Compound & Symmetry & Case & Method & Result & measured \\
\hline
InScN$_{2}$(001) surface & I4$_{1}$/amd, tetragonal & slab thickness = 6.8 Å & optB86b-vdW & electron affinity 3.9 eV & - \\
rhombohedral BiI$_{3}$ & - & isolated sheet, 2L & DFT-LDA & computed band gap 2.3 eV & BiI3 (6-layer polytype, R-3): band gap = 2.8 eV (film, 1 layer, scanning tunnelling spectroscopy) \\